Q: What does PBEsol give for BSiPN4 (R3, no. 146) (+3% biaxial strain in the (10-10) plane)?
A: The static dielectric constant is 6.8.

Task: estimate the r2SCAN result for PbCd3SeS3 (Cm, no. 8).
Answer: static dielectric constant 10.9

Task: estimate the r2SCAN result for Na2BF5 (I4_1/amd, no. 141).
Answer: static dielectric constant 3.9

Q: What does PBEsol give for Sc2C3N6 (C2/m, no. 12)?
A: The static dielectric constant is 15.0.

Q: What does r2SCAN+D3(BJ)-ATM give for La2O3 (Pnma, no. 62)?
A: The static dielectric constant is 37.0.
Experimentally, La2O3 (P-3m1) has a static permittivity of 30 (approximate value).

Task: estimate the r2SCAN result for In2AlGa3As6 (P1, no. 1) (remark: doubtful).
Answer: static dielectric constant 13.7

Q: What does r2SCAN give for AlN (Fm-3m) (-3.6% biaxial strain in the (001) plane, other dimensions held)?
A: The static dielectric constant is 14.9.
Measurements on unstrained AlN (P63mc) find a static permittivity of 8.9 (at 1 GHz).

Q: What does r2SCAN+D3(BJ) give for CuCNS (P6_3mc, no. 186)?
A: The static dielectric constant is 5.3.

Task: estimate the PBEsol result for Li4CaN2 (I4_1/amd, no. 141).
Answer: static dielectric constant 13.5

Q: What does r2SCAN give for MgAl2GeO6 (R3, no. 146) (on the lattice of MgAl2SnO6)?
A: The static dielectric constant is 12.6.

Task: estimate the PBEsol result for ordered Mg0.8Zn0.2O (R-3m, no. 166).
Answer: static dielectric constant 12.8

Task: estimate the PBEsol result for LaSi2NbO8 (I-4, no. 82).
Answer: static dielectric constant 25.0

Task: estimate the r2SCAN result for YAgO2 (C2/m).
Answer: static dielectric constant 9.9

Q: What does PBEsol give for YInO3 (Pnma) (at 4.5 GPa)?
A: The static dielectric constant is 41.1.
Measurements on YInO3 (hexagonal, P63cm) at ambient pressure find a static permittivity of 10 (298 K, impedance analysis).

Task: estimate the r2SCAN result for CuAlSTe (Cc, no. 9).
Answer: static dielectric constant 9.5

Task: estimate the r2SCAN result for Ba2LaNbO6 (I4/m, no. 87).
Answer: static dielectric constant 52.0
Measurements on Ba2LaNbO6 (C2/m) find a static permittivity of 45 (Hakki-Coleman resonator).